DFT results

crystal; space group; case; theory; result; experiment
Al3Zn; #221; spin-orbit: if heavy; isotropic Eliashberg theory in r²SCAN; superconducting temperature by isotropic Eliashberg theory in r2SCAN, with any correction for spin-orbit coupling 1.2 K; -
LuMgAu2Sn2; P-4m2; -; r2SCAN; volume 23.3 Å³/atom; -
Co2V3PN; #123; -; r2SCAN; "largest atomic moment 1.38 μB; magnetisation 0.56 T; size of the spin polarisation at Fermi level 7 %"; -
In2TiS5; C2/m; (11-2) surface; r²SCAN+rVV10; surface energy 0.46 J/m2; -
TiCu3NaSe4; #215; temperature: 300; Boltzmann equation in PBEsol; "mean lattice thermal conductivity at 300 K by the Boltzmann equation in PBEsol 1.32 W/(m K); lattice thermal conductivity in its worst direction at 300 K by the Boltzmann equation in PBEsol 1.32 W/(m K); ratio of the best direction's lattice thermal conductivity to the worst's at 300 K by the Boltzmann equation in PBEsol 1.00; mean width of the phonons, as a share of their frequency, at 300 K by the Boltzmann equation in PBEsol 4.46 %; share of the lattice thermal conductivity that is tunnelling between modes at 300 K by the Boltzmann equation in PBEsol 12.87 %"; -
RuCoSi2; #4; -; r2SCAN; theoretical band gap 0.09 eV; -
CsNaY2InO2F9; #38; -; r²SCAN+rVV10; "density 4.45 g/cm³; energy above competing phases 137 meV/atom; cohesive energy 5.03 eV/atom"; -
perovskite HfLaO2N; -; -; r2SCAN; static dielectric constant 56.4; static permittivity 30
NbLi2Na2O4; #13; -; r2SCAN; "width of the clear window above the lowest plasmon 2.92 eV; width of the hyperbolic range of photon energy 1.50 eV; chroma C* 14; lightness L* 28; redness a* 13; yellowness b* -6"; -
ZnCl2; Ibam; -; HSE06+D3; formation energy -1.31 eV/atom; ZnCl2 (Pna21): formation enthalpy -415.1 kJ/mol (at 298 K)
SnIn4Na16Te12; #197; -; HSE06; theoretical band gap 1.86 eV; -
changchengite (IrBiS); -; -; r2SCAN; theoretical least direct gap 1.34 eV; -